formula & symmetry & method & remark & calculated bandgap [eV] & observed \\
\hline
CoAgNi & P3m1 & vdW-DF-cx & doubtful & 0.00 & - \\
TiSnS4 & P3m1 & GW (G0W0@PBE) & - & 1.36 & - \\
TiS$_{3}$ (titanium trisulfide) & #11 & PBE+D3(BJ) & - & 0.24 & band gap = 1.07 eV (optical absorption) \\
MgZn$_{5}$O$_{6}$ & #146 & AM05+U & - & 1.68 & - \\